A15 Mo3Ga; PET-OMAD-S (machine-learned potential); atomic volume 15 Å3/atom; vs experiment: volume 15.06 Å³/atom (30 K, diffraction)
ZnSiO3 in No. 12; GGA-PBEsol; atomic volume 9 Å3/atom; vs experiment: ZnSiO3 (C2/c): volume 11.05 Å³/atom (diffraction)
CaBi2Pb in No. 123; BLYP; atomic volume 34 Å3/atom
FePb2TaO6 in No. 225, under biaxial strain of +2% in the (111) plane; GGA-PBEsol; atomic volume 13 Å3/atom
Li4GeO4 in No. 63; rigid-ion Morse (force field); atomic volume 10 Å3/atom; vs experiment: volume 9.60 Å³/atom (diffraction)
CuFeV2O7 in No. 5, under biaxial strain of +2.4% in the (010) plane; GGA-PBEsol; atomic volume 12 Å3/atom
Ti3SiO8 in No. 10, under biaxial strain of -3.6% in the (001) plane; GGA-PBEsol; atomic volume 9 Å3/atom
CoRuNi2Ge4 in Pm, -2.4% uniaxial strain along [010]; SevenNet-0 (machine-learned potential) (remark: doubtful: it relaxed to a cell whose proportions differ from the given one's by over 8%); atomic volume 14 Å3/atom
Bi2MnFeO6 in No. 146, under biaxial strain of +3% in the (0001) plane; SevenNet-l3i5 (machine-learned potential); atomic volume 13 Å3/atom
Fe2Co2PtNi in No. 38, under biaxial strain of +1.2% in the (010) plane; GGA-PBEsol; atomic volume 12 Å3/atom
Pb2SnHfS6 in No. 38; MACE-MPA-0 (machine-learned potential) (remark: doubtful: it relaxed to a cell whose proportions differ from the given one's by over 8%); atomic volume 27 Å3/atom
ordered Ba0.5Sr0.5TiO3 in No. 38, under biaxial strain of +3% in the (001) plane; LDA; atomic volume 12 Å3/atom
wurtzite InAs; GGA-PBE; atomic volume 29 Å3/atom; vs experiment: InAs (F-43m): volume 27.79 Å³/atom (diffraction)
ordered Ba0.5Sr0.5Hf0.5Ti0.5O3 in No. 47, uniaxial strain ε = -1% along [001]; AM05+U; atomic volume 13 Å3/atom
TiVCN in R3m; GGA-PBEsol; atomic volume 9 Å3/atom
Ba2TiPbO6 in P4/mmm; GGA-PBE; atomic volume 15 Å3/atom